Calculated properties

| compound | symmetry | system | method | mean atomic volume [Å3/atom] | expt. |
|---|---|---|---|---|---|
| Pb5Sn2Te7 | Immm | - | r²SCAN | 34 | - |
| HfNiTi | Pnma | - | DFT-LDA | 15 | - |
| Zr2PtIr3Si4 | P-4m2 | - | AM05 | 16 | - |
| Br3I3K2S | Fmm2 | biaxially strained by +2.4% in the (001) plane | HSE | 37 | - |
| Pd2BiSbAs2 | P21 | - | optPBE-vdW | 22 | - |
| AsCu3 | Pm-3m | - | GGA-PBEsol | 23 | AsCu3 (P-3c1): volume = 13.48 Å³/atom (diffraction) |
| CoNaP2V | I-4m2 | - | MACE-MPA-0 (machine-learned potential) | 15 | - |
| AgTaNbSb3 | I212121 | - | GGA-PBEsol | 20 | - |
| ClLi | P6_3mc | - | rev-vdW-DF2 | 21 | ClLi (Fm-3m): volume = 17.00 Å³/atom (diffraction) |
| Al3Cd2VZn | C2/m | - | r²SCAN | 18 | - |
| cubic Cl3CsPb | Pm-3m | - | MACE-MPA-0 (machine-learned potential) | 38 | volume = 35.22 Å³/atom (diffraction) |
| MgCd2Zn4Te7 | R3m | at 4 GPa | HSE | 29 | - |